Formula & Symmetry & System & Functional & Remark & Result & expt. \\
\hline
SnGeTeSe3 & - & sheet & PBE & doubtful: the cell and its end members may not have kept one structure & ΔE_mix vs. isostructural 2D SnGeSe4 and 2D SnGeTe4 5.517 meV per atom & - \\
Sb4S3Te3 & P-1 & neutral S interstitial, 30-atom cell, from the pure elements & LDA & doubtful: it includes the strain energy of another functional's geometry & formation energy 1.57 eV & - \\
diamond-cubic germanium & - & - & PBEsol & doubtful & G_Hill 46.61 GPa; E_Hill 113.7 GPa; single-crystal elastic constant C11 114.2 GPa; single-crystal elastic constant C12 44.38 GPa; single-crystal elastic constant C44 56.56 GPa; polycrystalline Poisson's ratio ν (Hill average) 0.220 & shear modulus 54.8 GPa, Young's modulus 128 GPa, C11 128.9 GPa (single crystal, 300 K), C12 48.3 GPa (single crystal, 298 K), C44 67.1 GPa (at room temperature, by ultrasonic waves, on a single crystal), Poisson's ratio 0.28 \\
VKSe2 & C2/c, no. 15 & (001) slab, slab thickness = 7.8 Å & optB88-vdW & - & ionization potential (IP) 4.30 eV & - \\
In4Te2SeS & Cm, no. 8 & - & PET-MAD-S 1.6+D3(BJ) (machine-learned potential) & - & frequency of the lowest Γ-point optical mode (negative values denote imaginary frequencies) 36.48 cm^-1 & - \\
alpha-LiSiNO & - & neutral antisite Li on the Si sublattice (Li_Si), supercell of 32 atoms & PBE & - & mean radial shift ⟨Δr⟩ of the defect's first neighbours (negative if inward) 0.186 angstrom; largest host-atom relaxation distance 0.329 angstrom & - \\
Zn2Mg2BaSi3 & P-4m2, no. 115 & neutral Zn vacancy (V_Zn), pure-element reservoirs, 32-atom supercell & r2SCAN & doubtful: it includes the strain energy of another functional's geometry & formation energy 1.16 eV & - \\
ReMo3 & P4/mmm, no. 123 & Ta on the Mo site (Ta_Mo) (next to 8 Mo), doped with 4.17% tantalum & PBEsol & - & electronic density of states near the Fermi level (within about 0.4 eV) 0.804 states/eV per atom & - \\
monoclinic Nb6C5 & C2/m & (110) surface, 4.5 Å film & SevenNet-0 (machine-learned potential) & - & surface energy σ 2.12 J m⁻² & - \\
B2 MgLi & Pm-3m, no. 221 & - & LDA (VWN) & doubtful: it includes the strain energy of another functional's geometry & enthalpy of mixing ΔH_mix with respect to pure Im-3m lithium and Im-3m magnesium -90.86 meV per atom & - \\
Cd2VAsO7 & Cm & neutral O vacancy (site 3 of 5), 33-atom cell, from the pure elements & LDA & - & formation energy 4.64 eV & - \\
SnAgIn2 & P4/mmm, no. 123 & (110) slab, slab thickness = 9.4 Å & PBEsol & - & electronic density of states near the Fermi level (within about 0.2 eV) 0.569 states/eV per atom & - \\
Fe2Co3Ga & P4/mmm & - & PBEsol & - & magnetic moment 1.63 Bohr magnetons per atom & - \\
ScTaO4 & Pnc2 & Hf substituting for Sc, 1 in 4 & PBEsol & - & calculated max. energy gap near EF 3.356 eV; calculated electronic gap between occupied and empty levels 0.000 eV & - \\
Cr2PAs & Pmn21, no. 31 & - & PET-OMat-S (machine-learned potential) & - & G_Hill 97.21 GPa; E_Hill 223.4 GPa; polycrystalline Poisson's ratio ν (Hill average) 0.149; polycrystalline longitudinal sound velocity 6.010 km s⁻¹; polycrystalline shear wave velocity 3.859 km s⁻¹; ΘD (elastic) 531.9 K & - \\
AlFeF5 & Immm, no. 71 & - & PBE & - & largest atomic spin magnetic moment 3.671 Bohr magnetons & - \\
MgZn3O4 & Cm & Mn substituting for Zn (site 1 of 3), under -2.4% of biaxial strain in the (11-20) plane, 1 in 12 & HSE06 & - & net spin magnetisation per cell 5 Bohr magnetons; largest atomic spin magnetic moment 3.966 Bohr magnetons & - \\
Al2Nb3TiC2 & P3m1, no. 156 & neutral C vacancy (V_C) (next to 3 Nb and 3 Ti), pure-element reservoirs, 32-atom supercell & PBE & doubtful & formation energy 3.08 eV & - \\
LiH2N & C2, no. 5 & neutral N vacancy (V_N), supercell of 32 atoms & PBE0@PBE & - & calculated max. energy gap near EF 3.449 eV; calculated electronic gap between occupied and empty levels 1.794 eV; net spin magnetisation per cell 1 Bohr magnetons; largest atomic spin magnetic moment 0.045 Bohr magnetons & - \\
platinum(IV) selenide (PtSe2) & - & sheet & r2SCAN & - & E_vac − E_CBM 4.38 eV & - \\
Zn2CdSSe2 & Cm, no. 8 & (010) slab, slab thickness = 4.1 Å & LDA & - & E_vac − E_CBM 3.96 eV & - \\
GeSi3C3Sn & P3m1 & Sb substituting for Ge, 1 in 4 & PBE & - & electronic density of states near the Fermi level (within about 0.4 eV) 0.189 states/eV per atom & - \\
Ni2Co3Si10 & P-1, no. 2 & Cu on the Ni site (Cu_Ni), 1 out of 4 & LDA & - & substitutional energy 1.64 eV & - \\
Sn2S3Se & Pm, no. 6 & sheet, 1L & PBE+D3(BJ) & doubtful & E_vac − E_CBM 5.13 eV & - \\